Simulation summary

formula & space group & method & remark & net magnetization [Bohr magnetons per atom] & experimental value \\
\hline
ordered Mg0.8Cd0.2Se & R3m & r2SCAN+rVV10 & - & 0.00 & - \\
In2SiF6 & Fm-3m & PBE0 & - & 0.00 & - \\
intermetallic Sc16AgAl47 & I4/mmm & r2SCAN & - & 0.00 & - \\
Bi4Zr3O12 & Ccc2 & HSE06 & - & 0.00 & - \\
strontium bismuth oxide Sr7Bi3O2 & I4/mmm & r2SCAN & - & 0.00 & - \\
Co3GaSn2 & P6/mmm & r2SCAN & - & 0.00 & - \\
Hf2Be2In & P4/mbm & r2SCAN & - & 0.00 & - \\
NaAgO & I4/mmm & r2SCAN & - & 0.00 & - \\
mercury cadmium ruthenium telluride Hg7Cd24RuTe32 & P-43m & r2SCAN+rVV10 & - & 0.00 & - \\
Ti2SbSe6 & C2/m & rev-vdW-DF2 & - & 0.00 & - \\
AuIn24As7Se24 & P1 & r2SCAN+rVV10 & - & 0.00 & - \\
diarsenic tritelluride (As2Te3) & P2_1/m & HSE06+D3 & - & 0.00 & - \\
Fe5Ge & P-3m1 & r2SCAN & - & 2.15 & - \\
barium molybdenum oxide Ba3MoO6 & R-3 & r2SCAN+rVV10 & - & 0.00 & - \\
intermetallic Y7Pd8PtBi8 & R3m & r2SCAN & - & 0.00 & - \\
sodium neodymium platinum oxide Na2Nd2PtO6 & C2 & r2SCAN & 4f moments left out & 0.00 & - \\
cesium praseodymium zinc telluride CsPrZnTe3 & Cmcm & r2SCAN & 4f moments left out & 0.00 & - \\
neodymium aluminum germanide NdAlGe & I4_1md & r2SCAN & 4f moments left out & 0.00 & saturation moment per atom = 0.9667 μB (LaPtSi-type tetragonal, single crystal, in a saturating field, 2 K, magnetisation) \\
anti-K2NiF4-type Sr4P2O & - & r2SCAN & - & 0.00 & - \\
Lu2SI2 & R-3m & r2SCAN+rVV10 & - & 0.00 & - \\
sodium yttrium iodide NaYI4 & P2/m & r2SCAN & - & 0.00 & - \\
Ti5Al2C3 MAX phase & - & PBEsol & - & 0.00 & - \\
lanthanum yttrium oxide LaYO2 & R-3m & r2SCAN & - & 0.00 & - \\
Bi7GaTi16O44 & P1 & r2SCANh & - & 0.00 & - \\
ordered Hg0.5Cd0.5Se & P-4m2 & r2SCAN+rVV10 & - & 0.00 & - \\
scandium titanium oxide ScTi2O5 & Cmcm & r2SCAN & - & 0.00 & - \\
calcium vanadium oxide Ca6VO8 & Fm-3m & r2SCAN & the magnetic order is undecided & 0.00 & - \\
silver copper selenide AgCuSe2 & C2/m & r2SCAN & - & 0.00 & - \\
ordered Cd0.75Zn0.25Se & P-43m & r2SCAN+rVV10 & - & 0.00 & - \\
YTi4N4 & I4/m & r2SCAN & - & 0.00 & - \\
Ba2NbO4 & I4/mmm & r2SCAN+rVV10 & - & 0.00 & - \\
LiSc2O3 & Immm & r2SCAN+rVV10 & - & 0.00 & - \\